Simulation summary

When MgZn3O4 in Amm2 (-2.4% [010] uniaxial strain) is calculated with GGA-PBEsol, the a is 3.225 Å, the lattice parameter b is 6.296 Å, the c lattice constant is 9.265 Å, the ρ is 5.022 g/cm^3, the mean nearest-neighbor separation is 1.965 Å and the shortest center-to-vertex distance in the O coordination polyhedron is 1.959 Å.
We ran GGA-PBEsol on GeSi2N4 in Imma and found that its a is 5.584 Å, its lattice parameter b is 5.604 Å, its c lattice constant is 7.915 Å, its ρ is 4.956 g/cm^3, its mean nearest-neighbor separation is 1.827 Å and its shortest center-to-vertex distance in the Ge coordination polyhedron is 1.958 Å.
When SnGeSb4Te8 in C2/m (-1% biaxial strain in the (100) plane) is calculated with rev-vdW-DF2, the a is 27.83 Å, the lattice parameter b is 4.286 Å, the c lattice constant is 7.442 Å, the ρ is 6.385 g/cm^3, the mean nearest-neighbor separation is 3.022 Å and the shortest center-to-vertex distance in the Sb coordination polyhedron is 3.011 Å.
When Rh2Al5 in P63/mmc is calculated with GGA-PBEsol, the a is 7.879 Å, the c lattice constant is 7.829 Å, the ρ is 5.378 g/cm^3, the mean nearest-neighbor separation is 2.461 Å, the shortest center-to-vertex distance in the Al coordination polyhedron is 2.435 Å and the longest Al bond length in the first coordination shell is 3.071 Å. As measured, Rh2Al5 (P63/mmc) has a = 7.893, c = 7.854 Å (D8_11).
We ran DFT-LDA on Al2NP in P3m1 (at a pressure of 5 GPa) and found that its a is 3.388 Å, its c lattice constant is 5.676 Å, its ρ is 2.913 g/cm^3, its mean nearest-neighbor separation is 1.992 Å, its shortest center-to-vertex distance in the P coordination polyhedron is 2.211 Å and its longest P bond length in the first coordination shell is 2.313 Å.
We ran GGA-PBEsol on a free-standing 2D crystal of TaWS4 (+0.75% in-plane uniaxial strain perpendicular to the shortest lattice vector) and found that its a is 3.226 Å, its lattice parameter b is 5.656 Å, its mean nearest-neighbor separation is 2.418 Å, its thickness d from the bottommost to the topmost atom is 3.120 Å, its shortest center-to-vertex distance in the W coordination polyhedron is 2.413 Å and its longest W bond length in the first coordination shell is 2.415 Å.
We ran PBE+D3(BJ) on Bi4S3Te3 in R3m and found that its a is 4.187 Å, its c lattice constant is 57.62 Å, its ρ is 7.487 g/cm^3 and its mean nearest-neighbor separation is 2.953 Å.
When Nb2CN in Pmmn is calculated with GGA-PBEsol, the a is 3.126 Å, the lattice parameter b is 4.397 Å, the c lattice constant is 6.275 Å, the ρ is 8.157 g/cm^3, the mean nearest-neighbor separation is 2.182 Å and the shortest center-to-vertex distance in the Nb coordination polyhedron is 2.176 Å.
We ran PBE+U on ScMn3ZnO8 in P63mc and found that its a is 5.939 Å and its c lattice constant is 9.469 Å.
When In3Al3N5P in P3m1 is calculated with r2SCAN meta-GGA, the a is 3.440 Å, the c lattice constant is 16.89 Å, the ρ is 5.050 g/cm^3, the mean nearest-neighbor separation is 2.003 Å, the shortest center-to-vertex distance in the N coordination polyhedron is 1.858 Å and the longest N bond length in the first coordination shell is 2.194 Å.
When TaVO5 in P2/m (+1% equibiaxial strain in (001)) is calculated with GGA-PBEsol, the a is 5.477 Å, the lattice parameter b is 3.458 Å, the c lattice constant is 11.75 Å, the ρ is 4.657 g/cm^3, the mean nearest-neighbor separation is 1.786 Å and the shortest center-to-vertex distance in the O coordination polyhedron is 1.659 Å.
When Ta2NbC3 in P-3m1 (at 3 GPa) is calculated with GGA-PBE, the a is 3.159 Å, the c lattice constant is 7.734 Å, the ρ is 12.20 g/cm^3, the mean nearest-neighbor separation is 2.226 Å, the shortest center-to-vertex distance in the Nb coordination polyhedron is 2.242 Å and the longest Nb bond length in the first coordination shell is 2.242 Å.
When NbWO5 in Amm2 is calculated with GGA-PBEsol, the a is 3.825 Å, the lattice parameter b is 3.808 Å, the c lattice constant is 12.94 Å, the ρ is 6.287 g/cm^3, the mean nearest-neighbor separation is 1.914 Å and the shortest center-to-vertex distance in the Nb coordination polyhedron is 1.902 Å.
We ran GGA-PBE on MgZnF4 in I41/amd (at a pressure of 2.5 GPa) and found that its a is 5.001 Å, its c lattice constant is 10.00 Å, its ρ is 4.400 g/cm^3, its mean nearest-neighbor separation is 2.158 Å, its shortest center-to-vertex distance in the F coordination polyhedron is 2.154 Å and its longest F bond length in the first coordination shell is 2.539 Å.
When MnFe2Co2 in Fmmm (-2% equibiaxial strain in (001)) is calculated with GGA-PBE, the a is 2.736 Å, the lattice parameter b is 3.922 Å, the c lattice constant is 20.35 Å, the ρ is 8.653 g/cm^3, the mean nearest-neighbor separation is 2.391 Å and the shortest center-to-vertex distance in the Mn coordination polyhedron is 2.391 Å.
When PtAg3 in Pm-3m is calculated with GGA-PBEsol, the a is 4.008 Å, the ρ is 13.38 g/cm^3, the mean nearest-neighbor separation is 2.834 Å, the shortest center-to-vertex distance in the Ag coordination polyhedron is 2.834 Å and the longest Ag bond length in the first coordination shell is 2.834 Å.
When Ti4C3N in R-3m is calculated with GGA-PBE, the a is 3.051 Å, the c lattice constant is 29.87 Å, the ρ is 4.995 g/cm^3, the mean nearest-neighbor separation is 2.140 Å, the shortest center-to-vertex distance in the C coordination polyhedron is 2.124 Å and the longest C bond length in the first coordination shell is 2.183 Å.
When Ba3HfTi2O9 in Pmm2 (-1.2% equibiaxial strain in (100)) is calculated with GGA-PBE, the a is 4.116 Å, the lattice parameter b is 11.98 Å, the c lattice constant is 4.133 Å, the ρ is 6.762 g/cm^3, the mean nearest-neighbor separation is 2.125 Å and the shortest center-to-vertex distance in the Ba coordination polyhedron is 2.788 Å.
We ran GGA-PBE on RuH3 in R-3c (at a pressure of 8 GPa) and found that its a is 4.379 Å, its c lattice constant is 8.578 Å, its ρ is 7.282 g/cm^3, its mean nearest-neighbor separation is 1.746 Å, its shortest center-to-vertex distance in the Ru coordination polyhedron is 1.746 Å and its longest Ru bond length in the first coordination shell is 1.746 Å.
We ran GGA-PBE on Mn2SeTe in P-6m2 and found that its a is 3.922 Å, its c lattice constant is 6.338 Å, its ρ is 6.224 g/cm^3, its mean nearest-neighbor separation is 2.733 Å, its shortest center-to-vertex distance in the Te coordination polyhedron is 2.829 Å and its longest Te bond length in the first coordination shell is 2.829 Å.
When K2Ti7V2O19 in C2/m is calculated with PBE+U, the a is 12.65 Å, the lattice parameter b is 3.836 Å, the c lattice constant is 15.73 Å and the conventional unit-cell parameter β is 104.4 degrees.
When Ga-I (+1% [010] uniaxial strain) is calculated with GGA-PBEsol, the a is 4.534 Å, the lattice parameter b is 7.709 Å, the c lattice constant is 4.470 Å, the ρ is 5.929 g/cm^3, the mean nearest-neighbor separation is 2.502 Å and the shortest center-to-vertex distance in the Ga coordination polyhedron is 2.502 Å. In experiments on Ga (Cmce), a = 4.523, b = 7.661, c = 4.524 Å (diffraction, on the paper's own axes). In experiments on unstrained Ga (orthorhombic, A11, Cmce), the density is 5.907 g/cm³.
When a free-standing 2D crystal of ZrTiSn2S8 is calculated with GGA-PBE, the a is 7.236 Å, the lattice parameter b is 12.77 Å, the mean nearest-neighbor separation is 2.512 Å, the thickness d from the bottommost to the topmost atom is 2.976 Å, the shortest center-to-vertex distance in the S coordination polyhedron is 2.456 Å and the longest S bond length in the first coordination shell is 2.640 Å.
We ran r2SCAN meta-GGA on ReMoO6 in P4/mmm (at a pressure of 2.5 GPa) and found that its a is 3.764 Å, its c lattice constant is 7.538 Å, its ρ is 5.879 g/cm^3, its mean nearest-neighbor separation is 1.872 Å and its average of the 6 shortest interatomic distances from the Re site is 1.873 Å.